Calculated properties

With DFT-PBEsol, we obtain for a (010)-oriented surface of MnGa$_{2}$O$_{4}$ in C2/m, no. 12 (7.5 Å film) (remark: not the ground state) a surface energy of 1.2 J/m2.

Calculations on TaW3Mo8 in Immm with WC yield a calculated band gap of 0.0 eV.

Calculations on V$_{5}$W$_{2}$Cr in I4/mmm, no. 139 with MACE-MPA-0 (machine-learned potential) yield an energy of formation of 0.0 eV/atom.

With DFT-HSE06, we obtain for a (110)-oriented surface of Mg$_{2}$ZrTi in P4mm, no. 99 (6.3 Å film) a calculated band gap of 0.0 eV.

Calculations on a (001)-oriented surface of Co$_{4}$CuSe$_{8}$ in F$\bar{4}$3m, no. 216 (9.8 Å film) with vdW-DF3-opt2 (remark: doubtful: it includes the strain energy of another functional's geometry) yield a surface energy of 0.6 J/m2.

With DFT-r2SCAN, we obtain for a (010)-oriented surface of CuTiGe in Pnma, no. 62 (9.5 Å film) a calculated band gap of 0.0 eV.

Calculations on a $\mathrm{V_{Se}}^{0}$ center (site 1 of 2) in Cu$_{2}$ZnSiSSe$_{3}$ in P1, no. 1 (40-atom cell) with evGW0@r2SCAN yield a calculated gap between filled and empty levels of 0.960 eV.

With DFT-PBEsol, we obtain for a $\mathrm{Pb_{Cr}}^{0}$ center in K$_{2}$PbCr$_{2}$O$_{8}$ in R$\bar{3}$m, no. 166 (26-atom cell) a net spin moment of the cell of 2 μB and a largest spin moment on one atom of 0.372 μB.

Calculations on a $\mathrm{Si_{C}}$ center (site 2 of 2) in TiMoC$_{2}$ in R3m, no. 160 (12.5% Si) with r2SCAN+SOC yield a density of states within about 0.4 eV of the Fermi level of 0.161 states/eV per atom.

Calculations on β-MoGe$_{2}$ in I4/mmm, no. 139 with rev-vdW-DF2 yield a density of states within about 0.4 eV of the Fermi level of 0.242 states/eV per atom.

Calculations on a (110)-oriented surface of MnFePtNi$_{3}$ in P4mm, no. 99 (7.4 Å film) with DFT-r2SCAN (remark: doubtful: it includes the strain energy of another functional's geometry) yield a surface energy of 2.0 J/m2.

Calculations on a 2D sheet of MnNi$_{2}$S$_{6}$ in C2/m, no. 12 (2 layers) with MS1 yield a largest spin moment on one atom of 2.931 μB.

Calculations on orthorhombic BeSiN$_{2}$ with DFT-r2SCAN yield a volume of 8 Å³/atom. Measurements on BeSiN2 (Pna21) find a volume of 8.36 Å³/atom (diffraction).

Calculations on a (010)-oriented surface of BeCuGaSe$_{3}$ in Cm, no. 8 (7.7 Å film) with PBEsol+U yield an electron affinity of 3.7 eV.

Calculations on a $\mathrm{Cd_{Si}}$ center in Mn5Si3-type Y$_{5}$Si$_{3}$ (16.7% Cd) with DFT-r2SCAN yield a density of states within about 0.4 eV of the Fermi level of 0.697 states/eV per atom.

Calculations on Sn$_{3}$PbF$_{12}$ in P4/mmm, no. 123 with DFT-PBEsol (remark: doubtful: the cell and its end members may not have kept one structure) yield an energy of mixing from SnF3 and PbF3 in the Fm-3m structure of -12.21 meV/atom.

Calculations on a $\mathrm{Li_{Ag}}$ center in Sc$_{4}$AgCu$_{2}$Ga in R$\bar{3}$m, no. 166 (1 in 4) with DFT-HSE06 yield a substitution energy of 0.9 eV.

Calculations on Po substituting for Te (next to 4 Ag and 2 Sb) in Ag3SbTe4 in C2/m (1 in 12) with SCAN+rVV10 (remark: doubtful: it includes the strain energy of another functional's geometry) yield a substitution energy of 0.2 eV.

With DFT-r2SCAN, we obtain for Cd$_{4}$Hg$_{2}$MgZnTe$_{8}$ in P1, no. 1 an energy of formation of -0.5 eV/atom.

With DFT-HSE06, we obtain for a (11$\bar{2}$0)-oriented surface of In$_{2}$Ga$_{3}$AsSb$_{4}$ in R3m, no. 160 (8.8 Å film) a calculated band gap of 1.3 eV.

With DFT-r2SCAN, we obtain for a neutral Rb interstitial in Rb2OsF2Cl4 in C2/m (36-atom cell) a largest shift of a host atom of 2.069 Å.

Calculations on a (100)-oriented surface of In$_{3}$PAs$_{2}$ in I$\bar{4}$m2, no. 119 (8.5 Å film) with DFT-HSE06 yield an electron affinity of 3.8 eV.

Calculations on Sn substituting for Bi (11-fold site) in Au4AgIn3Bi2 in P3m1 (1 in 6) with DFT-PBEsol yield a substitution energy of -0.3 eV.

With r2SCAN+D3(BJ)+SOC, we obtain for the (100) surface of HfIrGe in Pnma (6.5 Å film) a calculated band gap of 0.0 eV. When bulk HfIrGe (Pnma) is measured, the band gap is 0 eV (a metal, no gap).

Calculations on a (010)-oriented surface of α-WP$_{2}$ (9.4 Å film) with optB88-vdW (remark: doubtful: it includes the strain energy of another functional's geometry) yield a surface energy of 1.9 J/m2.

Calculations on SrGeSe$_{3}$ in C2/m, no. 12 with DFT (LDA) yield a hole mass (harmonic mean over directions) of 0.748 m_e.

Calculations on a (110)-oriented surface of Nb$_{8}$Ni in I4/mmm, no. 139 (13.5 Å film) with DFT-HSE06 yield a density of states within about 0.2 eV of the Fermi level of 0.922 states/eV per atom.

Calculations on Rh$_{3}$Cu$_{3}$Ni$_{2}$ in Amm2, no. 38 with DFT-r2SCAN (remark: doubtful) yield an energy of formation of 0.1 eV/atom.

Calculations on Cu$_{2}$SiSSe$_{2}$ in Cmc2$_{1}$, no. 36 with DFT-HSE06 yield an energy of formation of -0.5 eV/atom.

With PBEsol+D3(BJ), we obtain for Cd$_{3}$Zn$_{3}$Te$_{2}$S$_{2}$Se$_{2}$ in Cm, no. 8 (remark: doubtful: it includes the strain energy of another functional's geometry) an energy of formation of -0.5 eV/atom.

With DFT-HSE06, we obtain for Heusler Co2MnGa in Fm-3m a density of states within about 0.4 eV of the Fermi level of 0.592 states/eV per atom, a spin polarisation near the Fermi level of -50.94 % and a largest spin moment on one atom of 3.598 μB. Experimentally, it has an ordered moment of 3 μB (L21, for Mn).

Calculations on a (11$\bar{2}$0)-oriented surface of CaScB$_{4}$ in P6/mmm, no. 191 (4.8 Å film) with DFT-HSE06 yield a work function of 3.3 eV.